Computed values

* Hf$_2$TaMoS$_8$ (P3m1, #156): LDA density of states within about 0.4 eV of the Fermi energy 0.329 states/eV per atom
* Zr$_4$S$_2$Se$_5$Te (P3m1, #156), +1.5% (0001) biaxial strain: r²SCAN+rVV10 (remark: doubtful) density of states within about 0.4 eV of the Fermi energy 0.214 states/eV per atom
* WCrO$_6$ (P4/nmm, #129), at p = 15 GPa: r2SCAN density of states within about 0.4 eV of the Fermi energy 0.124 states/eV per atom
* ZrCo$_6$Ge$_4$Si$_2$ (P$\bar{6}$m2, #187), ε$_{biax}$ = +3% in the (0001) plane, all other strains zero: PBEsol density of states within about 0.4 eV of the Fermi energy 0.750 states/eV per atom, strain energy per atom 27.65 meV per atom, mean in-plane stress σ$_∥$ (positive = tensile) 11.14 GPa
* La$_3$Ni$_2$S$_6$ (I4/mmm, #139), -1.2% (001) biaxial strain: HSE06 (remark: doubtful: this method may have relaxed the cell to another structure than the given one) density of states within about 0.4 eV of the Fermi energy 0.165 states/eV per atom
* TaZrC2 (C2/m): LAK density of states within about 0.4 eV of the Fermi energy 0.254 states/eV per atom
* InGa$_6$N$_4$As$_3$ (R3m, #160): PBEsol density of states within about 0.4 eV of the Fermi energy 0.123 states/eV per atom
* MoZn12 (Im-3): HSE12s density of states within about 0.4 eV of the Fermi energy 0.247 states/eV per atom
* ScCoC (P4$_2$/mmc, #131), ferromagnetic (110) planes stacked antiferromagnetically: LDA density of states within about 0.4 eV of the Fermi energy 0.686 states/eV per atom
* beta-BiFeO$_3$: PBEsol (remark: not the ground state) density of states within about 0.4 eV of the Fermi energy 0.635 states/eV per atom, spin polarisation of the electronic states near the Fermi level -56.16 %, largest local magnetic moment (spin contribution) 2.936 Bohr magnetons; vs expt.: BiFeO3 (rhombohedrally distorted perovskite, R3c): ordered moment 4.11 μB (single crystal, for Fe)
* TaW$_3$Mo$_4$Ru$_4$Pt$_4$ (Immm, #71), -3% (001) biaxial strain: PBEsol density of states within about 0.4 eV of the Fermi energy 0.669 states/eV per atom, strain energy per atom 45.45 meV per atom, mean in-plane stress σ$_∥$ (positive = tensile) -17.03 GPa
* NbS$_2$ (P6$_3$/mmc, #194): optB88-vdW density of states within about 0.4 eV of the Fermi energy 0.609 states/eV per atom
* IrGa (Pnma): SCAN density of states within about 0.4 eV of the Fermi energy 0.507 states/eV per atom
* WSn$_4$S$_8$Se$_2$ (P3m1, #156): r2SCAN density of states within about 0.4 eV of the Fermi energy 0.143 states/eV per atom
* TaNbCN (P$\bar{1}$, #2): BLYP density of states within about 0.4 eV of the Fermi energy 0.306 states/eV per atom
* In$_4$SnSe$_8$ (R3m, #160), uniaxial ε_[1$\bar{1}$00] = +3%, ε$_⊥$ = 0: LDA density of states within about 0.4 eV of the Fermi energy 0.408 states/eV per atom
* TaTiSi$_4$ (P2/c, #13), -1.5% (100) biaxial strain: HSE06 density of states within about 0.4 eV of the Fermi energy 0.215 states/eV per atom, strain energy per atom 8.042 meV per atom, mean in-plane stress σ$_∥$ (positive = tensile) -6.333 GPa
* V6Cr5Al (Immm): SOGGA density of states within about 0.4 eV of the Fermi energy 0.943 states/eV per atom
* Zr7Cr6 (R-3m), on the lattice of Ta7Cr6: PBEsol density of states within about 0.4 eV of the Fermi energy 1.040 states/eV per atom
* TaNb3P4 (P21/m), at 3 GPa: r2SCAN density of states within about 0.4 eV of the Fermi energy 0.607 states/eV per atom
* HfCr$_2$N (Cm, #8): r2SCAN (remark: doubtful) density of states within about 0.4 eV of the Fermi energy 0.587 states/eV per atom, spin polarisation of the electronic states near the Fermi level 4.57 %, largest local magnetic moment (spin contribution) 2.952 Bohr magnetons, total-energy difference E − E(ordered Cmmm) -68.78 meV per atom
* FeSnPb$_2$O$_6$ (R$\bar{3}$, #148), R$\bar{3}$-ordered, unlike-pair fraction 100%: rVV10 density of states within about 0.4 eV of the Fermi energy 0.365 states/eV per atom, spin polarisation of the electronic states near the Fermi level -96.15 %, largest local magnetic moment (spin contribution) 1.619 Bohr magnetons
* Hf2SeS (P-3m1): SOGGA density of states within about 0.4 eV of the Fermi energy 0.347 states/eV per atom
* MnCo3Ga2 (P-3m1), at 3 GPa: optB88-vdW density of states within about 0.4 eV of the Fermi energy 0.628 states/eV per atom, spin polarisation of the electronic states near the Fermi level 40.08 %, largest local magnetic moment (spin contribution) 2.834 Bohr magnetons
* Sr$_3$Ca$_3$Zn$_2$ (P2/m, #10): r2SCAN density of states within about 0.4 eV of the Fermi energy 0.923 states/eV per atom, total-energy difference E − E(ordered Pmma) -1.573 meV per atom
* Mn$_2$Ru$_5$RhGa$_4$ (Cm, #8), ε$_{biax}$ = +3% in the (010) plane, all other strains zero: PBEsol (remark: not the ground state) density of states within about 0.4 eV of the Fermi energy 0.669 states/eV per atom, spin polarisation of the electronic states near the Fermi level 26.32 %, largest local magnetic moment (spin contribution) 2.935 Bohr magnetons, strain energy per atom 35.62 meV per atom, mean in-plane stress σ$_∥$ (positive = tensile) 13.36 GPa
* orthorhombic AlZnAg₂Te₄ (Ama2): r2SCAN density of states within about 0.4 eV of the Fermi energy 0.334 states/eV per atom, total-energy difference E − E(ordered I$\bar{4}$) 12.00 meV per atom
* Pd$_6$CuAuIn$_2$ (P$\bar{1}$, #2), ε$_{biax}$ = +1.6% in the (001) plane, all other strains zero: HSE06 density of states within about 0.4 eV of the Fermi energy 0.282 states/eV per atom, strain energy per atom 8.304 meV per atom, mean in-plane stress σ$_∥$ (positive = tensile) 4.951 GPa
* Pd8Ni3Pt (P1), +0.8% uniaxial strain along [100]: HSE06 density of states within about 0.4 eV of the Fermi energy 0.392 states/eV per atom, spin polarisation of the electronic states near the Fermi level -35.75 %, largest local magnetic moment (spin contribution) 1.470 Bohr magnetons
* NpSn$_3$ (Pm$\bar{3}$m, #221), +3% (001) biaxial strain: PBEsol density of states within about 0.4 eV of the Fermi energy 1.699 states/eV per atom, largest local magnetic moment (spin contribution) 3.845 Bohr magnetons, strain energy per atom 13.42 meV per atom, mean in-plane stress σ$_∥$ (positive = tensile) 2.751 GPa; vs expt.: unstrained NpSn3 (AuCu3 type, Pm-3m): ordered moment 0.29 μB (for Np, from Mössbauer effect, not neutrons)
* LaCuSb (P6$_3$/mmc, #194): PBEsol density of states within about 0.4 eV of the Fermi energy 0.243 states/eV per atom
* Sc6Ru4FeCo (P4/mmm), +3% uniaxial strain along [100], other dimensions held: PBEsol+SOC density of states within about 0.4 eV of the Fermi energy 0.930 states/eV per atom, largest local magnetic moment (spin contribution) 1.937 Bohr magnetons, maximum absolute local orbital moment 0.087 Bohr magnetons